{"compound": "cadmium selenide", "space_group": "P6₃/mmc", "method": "PET-OMat-S (machine-learned potential)", "volume [Å³/atom]": 24.1, "observed": "CdSe (P63mc): volume 28.05 Å³/atom (diffraction)"}
{"compound": "GaB₃N₃P", "space_group": "Amm2", "method": "r2SCAN", "density [g/cm³]": 2.827, "mean distance to the nearest neighbour [Å]": 1.531, "lattice constant a [Å]": 2.561, "lattice constant b [Å]": 7.424, "lattice constant c [Å]": 10.82, "mean distance from the Ga site to its 2 nearest neighbours [Å]": 1.993}
{"compound": "TlCuSe", "space_group": "P4/nmm", "method": "BEEF-vdW", "computed band gap [eV]": 0.36, "observed": "TlCuSe (P4/nmm): band gap 0.56 eV (polycrystal, doped, Arrhenius fit of Hall carrier density)"}
{"compound": "magnesium metagermanate", "space_group": "P2₁/m", "system": "pressurized to 1 GPa", "method": "OFR2", "computed smallest direct gap [eV]": 3.546, "observed": "MgGeO3 (Pbca) at ambient pressure: optical gap 5.68 eV (polycrystal, 295 K, diffuse reflectance)"}